In3PAs2 (Imm2, #44) | r2SCAN meta-GGA | theoretical smallest direct gap: 0.370 eV; vs observed: In3PAs2 (alloy, F-43m): band gap 0.7 eV (0 K, transmission edge and photoluminescence)
InGa2Te2Se (Cm), sheet, 1 layer | r2SCAN meta-GGA | theoretical smallest direct gap: 1.739 eV